Simulation summary

Q: What does r2SCAN give for ZnGaPS (#160) (remark: with a line 98% as strong at 308 cm⁻¹)?
A: The ν of the most intense IR absorption is 375 cm-1.

Q: What does r2SCAN give for ZnGaAsS (R3m)?
A: The ν of the most intense IR absorption is 241 cm-1, the maximum IR mode intensity is 375 km/mol per formula unit, the summed intensity of all IR-active modes per unit volume is 12.51 km/mol per Å³, the strength of the most intense infrared absorption line normalised to the summed strength of all lines is 35 % and the highest zone-centre vibrational wavenumber excluding the longitudinal-optical (LO) shift is 308 cm-1.

Q: What does r²SCAN+U give for CuNbO3F (#2)?
A: The ν of the most intense IR absorption is 532 cm-1, the maximum IR mode intensity is 1493 km/mol per formula unit, the summed intensity of all IR-active modes per unit volume is 81.20 km/mol per Å³, the strength of the most intense infrared absorption line normalised to the summed strength of all lines is 25 % and the highest zone-centre vibrational wavenumber excluding the longitudinal-optical (LO) shift is 947 cm-1.

Q: What does r²SCAN+U give for CuV(PO4)2 (#2) (remark: with a line 86% as strong at 888 cm⁻¹)?
A: The ν of the most intense IR absorption is 933 cm-1.

Task: estimate the r²SCAN+rVV10 result for KAg2SbS4 (#121) (remark: with a line 85% as strong at 223 cm⁻¹).
Answer: ν of the most intense IR absorption 379 cm-1

Task: estimate the r²SCAN+rVV10 result for SiSe (#36).
Answer: ν of the most intense IR absorption 363 cm-1, maximum IR mode intensity 252 km/mol per formula unit, summed intensity of all IR-active modes per unit volume 6.21 km/mol per Å³, strength of the most intense infrared absorption line normalised to the summed strength of all lines 83 % and highest zone-centre vibrational wavenumber excluding the longitudinal-optical (LO) shift 528 cm-1

Q: What does r2SCAN give for K3DyV2O8 (P-3m1)?
A: The ν of the most intense IR absorption is 758 cm-1, the maximum IR mode intensity is 6347 km/mol per formula unit, the summed intensity of all IR-active modes per unit volume is 48.44 km/mol per Å³, the strength of the most intense infrared absorption line normalised to the summed strength of all lines is 57 % and the highest zone-centre vibrational wavenumber excluding the longitudinal-optical (LO) shift is 966 cm-1.

Q: What does r2SCAN give for YVO4 (I41/amd)?
A: The ν of the most intense IR absorption is 793 cm-1, the maximum IR mode intensity is 2795 km/mol per formula unit, the summed intensity of all IR-active modes per unit volume is 72.95 km/mol per Å³, the strength of the most intense infrared absorption line normalised to the summed strength of all lines is 48 % and the highest zone-centre vibrational wavenumber excluding the longitudinal-optical (LO) shift is 914 cm-1.
Experimentally, it has a highest zone-centre phonon of 891.1 cm⁻¹ (Raman).

Task: estimate the r2SCAN result for Mn3O2F4 (#136).
Answer: ν of the most intense IR absorption 352 cm-1, maximum IR mode intensity 829 km/mol per formula unit, summed intensity of all IR-active modes per unit volume 33.52 km/mol per Å³, strength of the most intense infrared absorption line normalised to the summed strength of all lines 24 % and highest zone-centre vibrational wavenumber excluding the longitudinal-optical (LO) shift 677 cm-1

Task: estimate the r2SCAN result for InGaSeS2 (Cmc21).
Answer: ν of the most intense IR absorption 377 cm-1, maximum IR mode intensity 312 km/mol per formula unit, summed intensity of all IR-active modes per unit volume 12.94 km/mol per Å³, strength of the most intense infrared absorption line normalised to the summed strength of all lines 20 % and highest zone-centre vibrational wavenumber excluding the longitudinal-optical (LO) shift 381 cm-1

Task: estimate the r²SCAN+rVV10 result for SbSe2 (#12).
Answer: ν of the most intense IR absorption 37 cm-1, maximum IR mode intensity 572 km/mol per formula unit, summed intensity of all IR-active modes per unit volume 14.00 km/mol per Å³, strength of the most intense infrared absorption line normalised to the summed strength of all lines 50 % and highest zone-centre vibrational wavenumber excluding the longitudinal-optical (LO) shift 261 cm-1

Q: What does r2SCAN give for orthorhombic LaInO3 (Pnma) (remark: with a line 94% as strong at 252 cm⁻¹)?
A: The ν of the most intense IR absorption is 341 cm-1.

Task: estimate the r²SCAN+rVV10 result for AgInSnSe4 (#82).
Answer: ν of the most intense IR absorption 206 cm-1, maximum IR mode intensity 332 km/mol per formula unit, summed intensity of all IR-active modes per unit volume 5.21 km/mol per Å³, strength of the most intense infrared absorption line normalised to the summed strength of all lines 33 % and highest zone-centre vibrational wavenumber excluding the longitudinal-optical (LO) shift 239 cm-1

Task: estimate the r²SCAN+U result for Sr2CuF6 (Cmce).
Answer: ν of the most intense IR absorption 312 cm-1, maximum IR mode intensity 315 km/mol per formula unit, summed intensity of all IR-active modes per unit volume 13.65 km/mol per Å³, strength of the most intense infrared absorption line normalised to the summed strength of all lines 17 % and highest zone-centre vibrational wavenumber excluding the longitudinal-optical (LO) shift 514 cm-1

Q: What does r²SCAN+rVV10 give for AgZnInSe3 (#8) (remark: with a line 81% as strong at 189 cm⁻¹)?
A: The ν of the most intense IR absorption is 208 cm-1.